Calculated properties

Crystal	Symmetry	System	Method	Remark	Volume [A^3/atom]	measured
tetragonal PbTiO3	P4mm	-2% biaxial strain in the (110) plane	DFT (PBE)	doubtful: it relaxed to a cell whose proportions differ from the given one's by over 8%	13.6	unstrained PbTiO3 (P4mm): volume 12.66 Å³/atom (90 K, diffraction)